Calculated properties

Mg3ZnSeS2Te (Pmm2), Pmm2 order with 57% unlike pairs
functional: r²SCAN
mean atomic volume: 25.0 Å³/atom

TaV2Ni6Zn3 (Cmmm, #65)
functional: r²SCAN
mean atomic volume: 12.0 Å³/atom

BaCa3O4 (Cmmm)
functional: r2SCAN-L
mean atomic volume: 15.6 Å³/atom

RuB (P-6m2)
functional: LDA
mean atomic volume: 9.7 Å³/atom

ordered Ba0.5Sr0.5Zn (R3m, #160)
functional: WC
mean atomic volume: 34.0 Å³/atom

Mg3CdHf4Ni6 (Pm)
functional: PET-OMat-S (machine-learned potential)
mean atomic volume: 16.7 Å³/atom

Co4Ta2Si3Ge (Amm2, #38)
functional: PET-OMat-S (machine-learned potential)
mean atomic volume: 13.1 Å³/atom

Mg2Zn5STe6 (Cm, #8)
functional: HSE06
mean atomic volume: 28.7 Å³/atom

ordered Zr0.25Ti0.75S2 (P2/m, #10)
functional: HSE06+D3
mean atomic volume: 21.0 Å³/atom

WCo3Si5 (I-4m2, #119), +1.6% biaxial strain in the (001) plane
functional: GFN1-xTB (tight binding)
mean atomic volume: 14.6 Å³/atom

pyrite-type GeN2, -1% biaxial strain in the (001) plane
functional: PBEsol
mean atomic volume: 8.4 Å³/atom

manganese silicide (Pm-3m, #221)
functional: PBEsol
mean atomic volume: 10.6 Å³/atom
measured: MnSi (P213): volume = 11.82 Å³/atom (diffraction)